Calculated properties

| Crystal | Symmetry | System | Method | Remark | Result | measured |
|---|---|---|---|---|---|---|
| In3P2As | Pm, No. 6 | - | PET-OMat-S (machine-learned potential) | - | volume 27.5 Å³ per atom | - |
| Hf2NbTi2C5(010) slab | Imm2, No. 44 | slab thickness = 4.5 Å | r2SCAN | doubtful: it includes the strain energy of another functional's geometry | surface energy 1.87 J/m² | - |
| ordered W0.5Mo0.5O3 | Amm2, No. 38 | freestanding sheet, 1 monolayer | LDA | doubtful | ionization energy 8.37 eV | - |
| InGaAlP3 | P3m1 | neutral Ga vacancy (site 1 of 2), 36-atom cell, from the pure elements | PBE | - | formation energy 4.27 eV | - |
| ordered Hf0.2Zr0.8N | R-3m, No. 166 | - | PBE | doubtful: it includes the strain energy of another functional's geometry | formation energy -1.97 eV per atom | - |
| ordered Sc0.8Al0.2N(010) slab | Immm, No. 71 | slab thickness = 4.4 Å | LAK | - | ionization energy 3.73 eV | - |
| TaVWSi6(110) slab | I4mm, No. 107 | slab thickness = 9.0 Å | PBEsol | - | surface energy 2.42 J/m² | - |
| As2SeS2 | - | sheet | PBE | - | energy of mixing from As2S3 and As2Se3 as such sheets 5.122 meV/atom | - |
| ordered SnSe0.5S1.5 | P-3m1, No. 164 | freestanding sheet, 3-layer stack | PBE+D3(BJ) | - | calculated band gap 1.17 eV | - |
| FeB-type ZrSi(010) slab | - | slab thickness = 5.7 Å | PBE | - | work function 3.87 eV | - |
| Ag3Au2Bi | R32 | - | PET-OMat-S (machine-learned potential) | - | shear modulus (Hill average) 16.52 GPa; Young's modulus (Hill average) 46.49 GPa; elastic constant C11 97.06 GPa; elastic constant C12 74.73 GPa; elastic constant C13 72.71 GPa; elastic constant C33 123.2 GPa | - |
| ordered GeS0.5Se0.5 | Pmn2_1, No. 31 | Br incorporated on the Se sublattice (Br_{Se}), doped with 25% bromine, biaxially strained by +2.4% in the ordered crystal's own (010) plane | LDA | - | calculated widest gap near the Fermi level 0.550 eV; calculated gap between filled and empty levels 0.000 eV | undoped GeS0.5Se0.5 (alloy, Pnma): band gap 1.38 eV (polarised absorption and photoreflectance) |
| monoclinic ZnWO4(001) slab | - | slab thickness = 5.0 Å | PBE | - | ionization energy 7.83 eV | - |
| SnO2 | P3221 | (0001) surface, 8.5 Å film | PBE | - | surface energy 0.40 J/m² | - |
| ScGa3O6 | R3, No. 146 | - | WC | - | electron effective mass 0.31 electron masses | - |
| GaAl2As3(100) slab | Imm2, No. 44 | slab thickness = 4.0 Å | PBEsol | - | electron affinity 3.78 eV | - |
| GaAl2BN4 | Pm, No. 6 | neutral Ga vacancy (V_{Ga}), periodic cell with 32 atoms | r2SCAN+rVV10 | - | mean outward shift of the defect site's first shell of neighbours 0.101 Å; largest shift of a host atom 0.142 Å | - |
| LiAg | R-3m | - | PBE | - | volume 16.6 Å³ per atom | LiAg (Pm-3m): volume 15.90 Å³/atom (diffraction) |
| Ba2SnTiO6 | Amm2 | neutral O vacancy (next to 1 Sn and 1 Ti), 30-atom cell | PBEsol | - | mean outward shift of the defect site's first shell of neighbours -0.095 Å; largest shift of a host atom 0.383 Å | - |
| γ′-Cu3Al(100) slab | - | slab thickness = 4.2 Å | EAM (force field) | - | surface energy 1.43 J/m² | - |
| WC-type WN(11-20) slab | - | slab thickness = 10.0 Å | PBE | - | work function 4.45 eV | WN (phase not stated): work function 5 eV (capacitor top electrode material) |
| Mg3ZnO4 | Pm-3m | - | HSE06 | - | calculated widest gap near the Fermi level 4.138 eV; calculated gap between filled and empty levels 4.138 eV | - |
| Cd4Zn2SSe5 | P3m1, No. 156 | - | r2SCAN | - | lattice constant a 4.185 Å; lattice constant c 20.75 Å | - |
| ordered Mg0.5Zn0.5Se | - | (11-20)-oriented film, ≈10 Å thick, Se → O substitution at the outermost Se sites | PBE | - | calculated band gap 1.76 eV | - |